First-principles data

crystal & symmetry & case & theory & remark & result & measured \\
\hline
orthorhombic cadmium titanium oxide & Pnma, orthorhombic & +1.6% strain applied along the [001] axis & PET-OMAD-S (machine-learned potential) & - & average volume per atom 11 Å³/atom & unstrained CdTiO3 (Pna21): volume = 11.03 Å³/atom (diffraction) \\
trigonal Cs$_{2}$LiRhF$_{6}$ & P$\bar{3}$m1, trigonal & +2% strain along [11$\bar{2}$0], no Poisson relaxation & DD-r2SCANH & - & computed E$_{g}$^dir 7.886 eV & - \\
L10 PtFe & P4/mmm, tetragonal & biaxial ε$_{∥}$ = -0.8%, (001) plane & r2SCAN+rVV10 & not the ground state & computed energy gap 0.0 eV & - \\
hexagonal YScCO & P6$_{3}$mc, hexagonal & constrained to the YAlCO lattice & DFT-HSE06 & - & computed E$_{g}$^dir 2.552 eV; 50th-percentile optical transition energy 5.354 eV & - \\
monoclinic ordered In$_{0.2}$Ga$_{0.8}$Sb & Cm, monoclinic & - & DFT-HSE06 & - & average volume per atom 30 Å³/atom & - \\
orthorhombic Hf$_{3}$PN & Cmcm, orthorhombic & - & DFT-PBEsol & - & softest optical mode frequency at q = 0 (negative if unstable) 96.68 cm-1 & - \\
orthorhombic Y$_{2}$TiN$_{3}$ & Cmmm, orthorhombic & - & DFT-HSE06 & - & E$_{form}$ -1.6 eV atom⁻¹ & - \\
trigonal LaCeCu$_{2}$Si$_{2}$ & P$\bar{3}$m1, trigonal & - & SevenNet-0 (machine-learned potential) & - & E$_{form}$ -0.6 eV atom⁻¹ & - \\